## Y3VFe8 (space group R3m)
r²SCAN results
V magnetic moment: -2.74 Bohr magnetons

## Ni2PtCu (space group I4/mmm, #139)
r²SCAN results
imaginary part of the interband dielectric function at 0.5 eV: 92
imaginary part of the interband dielectric function at 0.75 eV: 55
imaginary part of the interband dielectric function at 1 eV: 63
imaginary part of the interband dielectric function at 1.25 eV: 41
imaginary part of the interband dielectric function at 1.5 eV: 32
imaginary part of the interband dielectric function at 2 eV: 20

## La8Zn (space group I4/mmm, #139)
r²SCAN results
remark: elastically unstable
density: 6.43 g/cm³

## ScZrIn2 (space group P4/mmm)
r²SCAN results
magnetization M: 0.14 Bohr magnetons per atom

## HfZr5Zn6 (space group Cmmm, #65)
r²SCAN results
EFG tensor eigenvalue Vzz for Hf: -1.37 ×10²¹ V/m²
(Vxx − Vyy)/Vzz at the Hf site: 0.19
magnitude of the Hf quadrupole coupling constant: 112 MHz
highest Hf NQR frequency: 23.8 MHz

## Hg3ZrS2F6 (space group P-3m1, #164)
HSE results
theoretical smallest direct gap: 5.13 eV
bandgap calculated with spin–orbit coupling (SOC): 4.86 eV
theoretical min. direct gap (incl. SOC): 5.10 eV

## FrNp2F8 (space group C2/m)
r²SCAN results
Np-site μ_spin magnitude (incl. SOC): 2.95 Bohr magnetons
total spin magnetic moment with spin-orbit coupling: 6.74 μB per formula unit

## Cs2UO2Br4 (space group P21/c)
r2SCAN+rVV10 results
valence-band separation Ev1 − Ev2: 0.00 eV

## K2PbTe3O12 (space group R-3m, #166)
HSE results
theoretical electronic band gap: 2.41 eV

## Rb2PbSnO4 (space group Pmn2_1, #31)
r2SCAN+SOC results
hole-band spin splitting: 5 meV
CB spin splitting: 69 meV
conduction-band spin-splitting coefficient α: 0.52 eV Å

## Ca4Ga3Al (space group Pmm2)
r²SCAN results
gallium 4s occupation number per atom: 1.4
EF-referenced center of mass of the occupied Ga 4s partial DOS: -6.00 eV
gallium 4p occupation number per atom: 2.9
EF-referenced center of mass of the occupied Ga 4p partial DOS: -1.69 eV
aluminum 3p occupation number per atom: 2.8
EF-referenced center of mass of the occupied Al 3p partial DOS: -1.70 eV

## K3Na2InBr6 (space group C2/m)
r2SCAN+rVV10 results
mh* (2° from c): 2.1 m₀
effective hole mass parallel to b: 6.2 m₀
hole mass 2° off the bc-plane normal: 29 m₀

## double perovskite Ba2NiOsO6
r2SCAN+U results
Bader partial charge averaged over Ba sites: 1.60 e
Bader partial charge averaged over Ni sites: 1.41 e
Bader partial charge averaged over Os sites: 2.48 e
Bader partial charge averaged over O sites: -1.18 e

## Ca4FeO5 (space group C2/m, #12)
r2SCAN+U results
energy above the convex hull: 36 meV atom⁻¹
density: 3.77 g/cm³

## Cu6Zn3Si (space group P2_1/m, #11)
r²SCAN results
volume: 12.2 A^3/atom

## CsRb2CdCl5 (space group I4/mcm)
r2SCAN+rVV10 results
magnitude of the Rb quadrupole coupling constant: 13.3 MHz
highest Rb NQR frequency: 6.66 MHz
EFG tensor eigenvalue Vzz for Cd: -4.00 ×10²¹ V/m²
(Vxx − Vyy)/Vzz at the Cd site: 0.00

## La2BiH3 (space group C2/m, #12)
r²SCAN results
energy above the convex hull: 11 meV atom⁻¹
cohesive energy of the solid: 3.74 eV/atom
density: 7.00 g/cm³
E_form (SOC): -0.877 eV/atom

## Y3Mg2Ir3Zn (space group Amm2)
r²SCAN results
density of states at the Fermi level with spin-orbit coupling: 0.47 per eV per atom
cohesion energy calculated with SO coupling: 4.73 eV/atom

## CeU3O8 (space group Cmmm, #65)
r2SCAN+U results
transport spin polarisation: 100 %

## ordered In0.5Ga0.5Br2 (space group P2/c, #13)
r2SCAN+rVV10 results
Ga–Br nearest-neighbor distance: 2.33 Å
In–Br nearest-neighbor distance: 3.21 Å

## Dy2CBrCl (space group P3m1, #156)
r2SCAN+rVV10 results
enthalpy of formation: -1.73 eV/atom

## Y2Pd21Si6 (space group Fm-3m, #225)
r²SCAN results
volume: 15.4 A^3/atom

## Mg2Ir5GeB2 (space group P4/mbm, #127)
r²SCAN results
reflectivity at 450 nm: 48 %
reflectivity at 550 nm: 44 %
reflectivity at 633 nm: 44 %
reflectivity at 650 nm: 43 %

## Ca2Pd2Hg (space group Immm, #71)
r²SCAN results
EFG tensor eigenvalue Vzz for Ca: -1.84 ×10²¹ V/m²
(Vxx − Vyy)/Vzz at the Ca site: 0.90
magnitude of the Ca quadrupole coupling constant: 1.82 MHz
highest Ca NQR frequency: 0.355 MHz
EFG tensor eigenvalue Vzz for Pd: 11.5 ×10²¹ V/m²
(Vxx − Vyy)/Vzz at the Pd site: 0.64

## Cs3MnF5 (space group I4/mcm, #140)
r2SCAN+U results
Mn–F nearest-neighbor distance: 1.98 Å
Cs–F nearest-neighbor distance: 2.92 Å

## V2Pd6Au (space group C2/m, #12)
r²SCAN results
enthalpy of formation: -0.25 eV/atom

## C4H7NO2S (space group P2_12_12_1, #19)
r2SCAN+rVV10 results
volume: 8.8 A^3/atom
measured: volume 9.34 Å³/atom (293 K, diffraction)

## Fe3Co4Al (space group P4/mmm)
r²SCAN results
EFG tensor eigenvalue Vzz for Co: 0.11 ×10²¹ V/m²
(Vxx − Vyy)/Vzz at the Co site: 0.35
magnitude of the Co quadrupole coupling constant: 1.13 MHz
highest Co NQR frequency: 0.239 MHz
EFG tensor eigenvalue Vzz for Al: 0.06 ×10²¹ V/m²
(Vxx − Vyy)/Vzz at the Al site: 0.00

## Y6C3Te (space group P21/m)
r²SCAN results
C44: 39.5 GPa
C55: 38.4 GPa
C66: 37.8 GPa
C15: 0.3 GPa
C25: 0.2 GPa
C35: -2.6 GPa

## Y3Zn3Ga2 (space group Cmcm, #63)
r²SCAN results
Drude plasma energy ħΩ_p: 2.68 eV
RMS Fermi velocity: 3.83 ×10⁵ m/s
ρ0 × λ: 28.3 ×10⁻¹⁶ Ω m²
lowest plasma frequency ωp: 2.09 eV
ωp,max: 3.20 eV
resistivity–mean free path product along the best axis: 20.0 ×10⁻¹⁶ Ω m²

## NiMnPdS4 (space group Imma, #74)
r²SCAN results
Ni–S nearest-neighbor distance: 2.28 Å
Pd–S nearest-neighbor distance: 2.32 Å
Mn–S nearest-neighbor distance: 2.33 Å

## SrTa2Ir2 (space group I4/mmm, #139)
r²SCAN results
C11: 255 GPa
C12: 120 GPa
C13: 96.3 GPa
C33: 173 GPa
C44: 53.7 GPa
C66: 77.0 GPa